First-principles data

formula & space group & measured & method & V/N [Å^3/atom] \\
\hline
half-Heusler NbCoSb & F-43m & - & PET-OMAD-S (machine-learned potential) & 17.1 \\
Bi2 I1 Lu1 O4 & P4/mmm, tetragonal & volume = 17.89 Å³/atom (diffraction) & GGA-PBE & 19.0 \\